Calculated properties

Calculations on MoRe2Se4 (space group P1) with r2SCAN yield a cell length a of 6.728 Å, a unit cell dimension b of 6.731 Å and a cell length c of 6.732 Å.

With PBE, we obtain for Cu-site Sn (Sn_{Cu}) in LiOs₂CuO₆ (space group R32, rhombohedral) (substituted fraction x = 1/4) a cell length a of 5.244 Å, a cell length c of 13.29 Å, an average distance from the impurity site to the 3 nearest atoms of 2.077 Å and a change in cell volume per atom of 1.660 %.

Calculations on ordered In₀.₅Sc₀.₅N (space group P3m1, trigonal) with PBEsol yield a cell length a of 3.536 Å and a cell length c of 5.461 Å.

With PBE, we obtain for HfNbN₂ (space group Pmma, orthorhombic) a cell length a of 5.515 Å, a unit cell dimension b of 3.070 Å and a cell length c of 5.317 Å.

Calculations on TiCuAl2 (space group P4/mmm) with PBEsol yield a cell length a of 2.852 Å, a cell length c of 7.054 Å, a mass per unit volume of 4.786 g/cm3, a mean nearest-neighbour (NN) spacing of 2.625 Å and a min. internuclear distance of 2.567 Å.

Calculations on NaAlGe (space group P4/nmm, tetragonal) with PBE yield a cell length a of 4.191 Å and a cell length c of 7.448 Å. As measured, it has a = 4.164, c = 7.427 Å (diffraction).

With PBE+D3(BJ), we obtain for InSbTe₃ (space group R3m, rhombohedral) a cell length a of 4.276 Å and a cell length c of 29.17 Å.

Calculations on TiSn₃S₄Se₄ (space group Cm, monoclinic) with r2SCAN yield a cell length a of 12.64 Å, a unit cell dimension b of 7.569 Å, a cell length c of 7.395 Å and a conventional unit-cell parameter β of 123.0 degrees.